compound & space group & case & method & remark & cell volume per atom [Å3/atom] & measured \\
\hline
Ce$_{2}$O$_{2}$Cl$_{5}$ & Cmmm, orthorhombic & - & MACE-MPA-0 (machine-learned potential) & - & 28 & - \\
InGaBi$_{2}$ & C2/m, monoclinic & biaxial ε$_{∥}$ = +1.6%, (001) plane & DFT-r2SCAN & - & 29 & - \\
RbPbRhF$_{6}$ & F-43m, cubic & pressurized to 2 GPa & DFT-PBEsol & - & 14 & - \\
Ta$_{3}$NbN$_{4}$ & Imm2, orthorhombic & - & PET-OMat-S (machine-learned potential) & - & 11 & - \\
NbRh & Pmma, orthorhombic & - & r2SCAN+SOC & - & 16 & NbRh (P4/mmm): volume 15.38 Å³/atom (diffraction) \\
TiNiAl4 & F222 & - & MEAM (force field) & - & 15 & - \\
Y$_{3}$MoO$_{6}$ & R-3, rhombohedral & biaxial ε$_{∥}$ = +1%, (10-10) plane & DFT-r2SCAN & doubtful: a missing or small moment may come from starting with too little spin, or none & 13 & - \\
Ca$_{6}$CrSO$_{7}$ & F-43m, cubic & - & DFT-r2SCAN & - & 15 & - \\
Al$_{6}$N$_{5}$As & R3, rhombohedral & - & DFT-HSE06 & - & 12 & - \\
Ni$_{9}$AlSn$_{2}$ & P4/mmm, tetragonal & - & PET-OMat-S (machine-learned potential) & - & 12 & - \\
Ag$_{2}$Cu$_{4}$Pt & Imm2, orthorhombic & ε_[100] = +2.4%, uniaxial & DFT-r2SCAN & - & 14 & - \\
TaCo & Pm-3m, cubic & biaxial ε$_{∥}$ = -3%, (001) plane & DFT-PBEsol & not the ground state & 14 & - \\
Cd$_{6}$S$_{5}$Te & R3, rhombohedral & ε_[1-100] = -0.5%, uniaxial & DFT-HSE06 & - & 27 & - \\
Cs$_{5}$AuAsP & R-3m, rhombohedral & R-3m ordering, 0% unlike pairs & DFT-PBEsol & - & 37 & - \\
Sr$_{2}$Sc$_{2}$O$_{5}$ & P4/mmm, tetragonal & ε_[100] = -1%, uniaxial & DFT-r2SCAN & - & 15 & - \\
AlB$_{4}$P$_{5}$ & Imm2, orthorhombic & - & MACE-MPA-0 (machine-learned potential) & - & 13 & - \\